Computed values

## cubic scandium mononitride
PBEsol results
lattice constant a: 4.465 Å
density: 4.400 g/cm³
mean distance to the nearest neighbour: 2.233 Å
shortest distance between two atoms: 2.233 Å
experiment: a = 4.502 Å (rocksalt), density 4.21 g/cm³ (B1)

## willemite-II silicon nitride (I-43d), carbon-for-nitrogen substitution, 1 in 16
PBE results
lattice constant a: 6.534 Å
mean distance from the doped site to its 3 nearest neighbours: 1.834 Å
change in volume per atom: 1.198 %

## Ti2NF2Br (Pmmm), tellurium-for-bromine substitution, 16.7% Te
PBEsol results
lattice constant a: 3.115 Å
lattice constant b: 3.902 Å
lattice constant c: 7.019 Å
mean distance from the doped site to its 4 nearest neighbours: 2.695 Å
change in volume per atom: 1.026 %

## BiSbTe3 (C2/m)
PBE+D3(BJ) results
lattice constant a: 7.499 Å
lattice constant b: 4.329 Å
lattice constant c: 20.19 Å

## α-tantalum hemicarbide
PBEsol results
lattice constant a: 3.098 Å
lattice constant c: 4.924 Å
density: 15.17 g/cm³
mean distance to the nearest neighbour: 2.180 Å
shortest distance between two atoms: 2.180 Å
experiment: a = 3.105, c = 4.944 Å (hcp), density 15.1 g/cm³ (298 K)

## Cs2MnNiI6 (P-3m1)
PBE results
lattice constant a: 8.281 Å
lattice constant c: 6.880 Å

## Na3SbO3 (I-43m), phosphorus-for-oxygen substitution, 1 in 12
PBEsol results
lattice constant a: 9.655 Å
mean distance from the doped site to its nearest neighbour: 2.435 Å
change in volume per atom: 4.535 %

## monoclinic indium niobate
PBE results
lattice constant a: 4.896 Å
lattice constant b: 5.875 Å
lattice constant c: 5.202 Å
density: 6.032 g/cm³
mean distance to the nearest neighbour: 1.968 Å
β of the conventional cell: 91.05 °
experiment: a = 4.843, b = 5.771, c = 5.149 Å (powder X-ray diffraction at ambient conditions, on the paper's own axes)

## tungsten mononitride (P6_3mc)
PBEsol results
lattice constant a: 2.887 Å
lattice constant c: 6.399 Å

## TiWCN (P3m1), zirconium-for-titanium substitution, 25% Zr
PBE results
lattice constant a: 2.943 Å
lattice constant c: 5.683 Å
mean distance from the doped site to its 6 nearest neighbours: 2.284 Å
change in volume per atom: 3.090 %

## Ba7Ga4As9 (Pmmn), Sr substituting for Ba (10-fold site), 1 in 14
PBEsol results
lattice constant a: 10.11 Å
lattice constant b: 16.86 Å
lattice constant c: 6.694 Å
mean distance from the doped site to its 10 nearest neighbours: 3.220 Å
change in volume per atom: -0.735 %

## Al2O3 (R3m), N substituting for O (site 2 of 3), under -2% of biaxial strain in the (0001) plane, 16.7% N
PBE results
lattice constant a: 2.980 Å
mean distance from the doped site to its 4 nearest neighbours: 2.058 Å